When SnSiC in P-3m1 ([1-100] axis strained uniaxially by -3%) is calculated with DFT (r2SCAN), the cell volume per atom is 17.5 Å³ per atom.

We ran DFT (LDA) on RbICl in P-1 (remark: doubtful) and found that its cell volume per atom is 35.8 Å³ per atom.

We ran rMS-RPBEl on Sc2PdCu in P4/mmm and found that its formation enthalpy is -0.61 eV atom⁻¹.

When η-Mn3N2 in I4/mmm (-0.8% uniaxial strain along [001]) is calculated with r²SCAN+rVV10, the density of states N(E) averaged over approximately E_F ± 0.4 eV is 0.317 states/eV per atom and the largest on-site spin moment is 3.488 μ_B. In the lab, unstrained Mn3N2 (I4/mmm) shows an ordered moment of 3.4 μB (for Mn, 11 K, neutron powder diffraction).